First-principles data

Compound, Space group, System, Theory, Remark, Result, experiment
LaZrNO2, Pmma, -, SevenNet-0 (machine-learned potential), -, lowest ω_opt(Γ) (< 0 if imaginary) -226.9 cm^-1, -
MgNi2O3, P-3m1, "-3% biaxial strain in the (0001) plane, other dimensions held", PET-OMat-S (machine-learned potential), -, lowest ω_opt(Γ) (< 0 if imaginary) 175.9 cm^-1, -
Nb2Mo3Co3 intermetallic, Amm2, -, PET-OMat-S (machine-learned potential), -, lowest ω_opt(Γ) (< 0 if imaginary) -65.55 cm^-1, -
cobalt nickel silicide Co2NiSi6, I4/mmm, uniaxial [100] strain of +2%, GGA-PBE, -, lowest ω_opt(Γ) (< 0 if imaginary) 132.4 cm^-1, -
spinel zinc thiochromite, -, "[001] axis strained by -1.5%, remaining dimensions unchanged", GGA-PBE, -, lowest ω_opt(Γ) (< 0 if imaginary) 122.7 cm^-1, -
SrPbZrSnO6, Pm, -, SevenNet-l3i5 (machine-learned potential), -, lowest ω_opt(Γ) (< 0 if imaginary) 44.91 cm^-1, -
TiMoNi3Al3 intermetallic, R3m, -, PET-OMat-S (machine-learned potential), -, lowest ω_opt(Γ) (< 0 if imaginary) 85.83 cm^-1, -
Sr2TiPbO6, Fm-3m, -, GGA-PBE, -, lowest ω_opt(Γ) (< 0 if imaginary) -169.5 cm^-1; one-third of the trace of the high-frequency dielectric tensor 5.700, -
V3Zn intermetallic, Pmm2, -, SevenNet-l3i5 (machine-learned potential), doubtful: it relaxed to a cell whose proportions differ from the given one's by over 8%, lowest ω_opt(Γ) (< 0 if imaginary) -92.44 cm^-1, -
gallium aluminum arsenide Ga3AlAs4, P3m1, uniaxial [0001] strain of -1.5%, MACE-MPA-0+D3(BJ) (machine-learned potential), -, lowest ω_opt(Γ) (< 0 if imaginary) 49.76 cm^-1, -
petedunnite (CaZnSi2O6), -, -, r²SCAN, -, lowest ω_opt(Γ) (< 0 if imaginary) 107.3 cm^-1; one-third of the trace of the high-frequency dielectric tensor 3.057; mean long-wavelength refractive index 1.748, "refractive index 1.72 (powder, at 589 nm, middle principal value, optical microscopy)"
calcium thallium gallium nitride CaTlGaN2, Cm, -, PET-OMat-S (machine-learned potential), -, lowest ω_opt(Γ) (< 0 if imaginary) -39.76 cm^-1, -